Calculated properties

At the DD-r²SCANH level, Cs2CaI4 (#139) (+1.6% biaxial strain parallel to (001)) shows a calculated smallest valence-to-conduction band gap at the same k-point of 6.419 eV. At the PET-MAD-S 1.6 (machine-learned potential) level, MoAlN2 (#156) shows a bulk modulus B of 245 GPa. At the r²SCAN level, CaLaRu4P4 (Cmmm) shows a mean density of states in a window of roughly ±0.4 eV centred on EF of 0.373 states/eV per atom, a max. Γ phonon freq. (computed cell) of 399.2 cm^-1 and a mixing enthalpy with respect to I4/mmm CaRu2P2 and I4/mmm LaRu2P2 of 6.359 meV/atom. At the rev-vdW-DF2 level, TiSiC2 (R3m) (+2% biaxial strain in the (0001) plane) shows a ΔE vs. the undeformed cell of 10.97 meV/atom and an average of the two in-plane principal stresses (tension taken as positive) of 7.322 GPa. According to mBEEF, V2SiMoC4 (#156) has a mean density of states in a window of roughly ±0.2 eV centred on EF of 0.489 states/eV per atom. According to SevenNet-0 (machine-learned potential), IrNiGe (#129) (remark: doubtful: it relaxed to a cell whose proportions differ from the given one's by over 8%) has a volume of 14 Å3/atom. According to r²SCAN, BaCaTe2 (P4/mmm) (remark: doubtful: two programs disagree under PBEsol) has a mean κ_lat (T = 300 K) of 2.281 W/(m·K), an in-plane (⊥ c) lattice thermal conductivity at 300 K of 2.369 W/(m·K), a lattice thermal conductivity parallel to c (300 K) of 2.106 W/(m·K) and an average lattice thermal conductivity of the isotopically pure crystal at 300 K of 2.295 W/(m·K). According to HSE, CaRu2P2 (#139) has a volume of 16 Å3/atom. According to SOGGA, Ag2CdSiSe3Te (Cm) (-1.5% biaxial strain in the (100) plane) has a ΔE vs. the undeformed cell of 2.263 meV/atom and an average of the two in-plane principal stresses (tension taken as positive) of -0.857 GPa. At the PET-OMAD-S (machine-learned potential) level, Au2AgZn (P4/mmm) (at 16 GPa) shows a softest optical mode frequency at q = 0 (negative if unstable) of 79.91 cm^-1. At the GGA-PBEsol level, BaSrCa2Pt (P4/mmm) shows a basal-plane ρλ of 25.12 10⁻¹⁶ Ω m², a ρ0 × λ (∥ c) of 30.30 10⁻¹⁶ Ω m², a Hill-averaged Poisson ratio of 0.280, a longitudinal sound velocity vl (polycrystalline) of 3.249 km/s, a shear sound speed (polycrystalline) of 1.795 km/s and a ΘD (elastic) of 176.1 K. At the GGA-PBEsol level, CsInS2 (#166) shows a calculated energy gap of 1.9 eV. According to r²SCAN, PtCu2Al (I-4m2) has a softest optical mode frequency at q = 0 (negative if unstable) of 110.7 cm^-1. At the HSE level, CuAl3As2Se2 (#115) shows a calculated smallest valence-to-conduction band gap at the same k-point of 2.068 eV and a hole effective mass (harmonic mean over directions) of 0.406 m₀. At the DD-RSH-CAM level, Mg3Nb2O8 (#12) shows a calculated energy gap of 7.8 eV. At the MACE-MPA-0 (machine-learned potential) level, Ti6Sc2O (#164) (remark: without LO-TO splitting) shows a top zone-centre optical mode of 458 cm^-1. At the DFT-LDA level, MAX-phase Zr2InN shows a volume of 17 Å3/atom. According to rVV10, VZnSe2 (#115) has a volume of 23 Å3/atom. In the lab, CuI (F-43m) at ambient pressure shows a volume of 27.74 Å³/atom (diffraction). According to GGA-PBEsol, γ-copper iodide (#216) (under 1 GPa pressure) has a volume of 26 Å3/atom. In the lab, unstrained TiO2 (anatase, I41/amd) shows a band gap of 3.2 eV (bulk). At the HSE level, anatase titanium dioxide (#141) (strained +1.5% in shear between [001] and [100]) shows a calculated energy gap of 3.6 eV. At the PET-OMat-S (machine-learned potential) level, La2Co2O3S2 (#139) (remark: not the ground state) shows a bulk modulus B of 81 GPa. According to r²SCAN+D3(BJ)-ATM, Ba8P4SO (C2/m) has a formation energy per atom of -1.6 eV/atom. At the r²SCAN+rVV10 level, Ru2Ni (#139) shows a mean density of states in a window of roughly ±0.2 eV centred on EF of 1.172 states/eV per atom, an avg. Fermi velocity vF of 3.874 10⁵ m/s, a direction-averaged Drude plasma frequency of 6.760 eV, an in-plane Drude plasma frequency of 7.391 eV, an intraband plasma energy for polarisation parallel to the c axis of 5.276 eV and a (ρλ)_avg over directions of 4.931 10⁻¹⁶ Ω m². At the HLE17 level, HfZr2SnC4 (#156) shows a me* of 0.62 m₀. At the r²SCAN level, CsSiS3 (#2) shows a softest optical mode frequency at q = 0 (negative if unstable) of 52.37 cm^-1, a mean clamped-ion dielectric constant of 4.241 and a zero-frequency electronic refractive index (directional average) of 2.059. At the GGA-PBEsol level, ordered MgSi0.5Ge0.5O3 (#12) shows an ε(0) of 17. According to r²SCAN+D3(BJ), TiSn3S3Se5 (#156) (uniaxial [1-100] strain of +1.6%, laterally clamped) has a softest optical mode frequency at q = 0 (negative if unstable) of 15.09 cm^-1. At the EAM (force field) level, Ta2WTi (#216) shows a volume of 17 Å3/atom. At the r²SCAN level, ordered Ba0.25Ca0.75S (#65) shows a cell parameter a of 8.360 Å, a unit cell dimension b of 11.79 Å, a unit-cell edge length c of 4.160 Å, a mass density of 3.124 g/cm3, an average nearest-neighbor distance of 2.893 Å and a minimum first-shell coordination distance d_min of Ba of 3.057 Å. According to GGA-PBEsol, Mg5ZnTe6 (#162) (-1% uniaxial strain parallel to [0001]) has a ΔE vs. the undeformed cell of 0.646 meV/atom and a σ (uniaxial, tension positive) of -0.817 GPa. At the GGA-PBEsol level, K2Bi2O5 (#1) shows a me* of 2.11 m₀. At the r²SCAN level, Tl2SeSO5 (P1) shows a volume of 19 Å3/atom.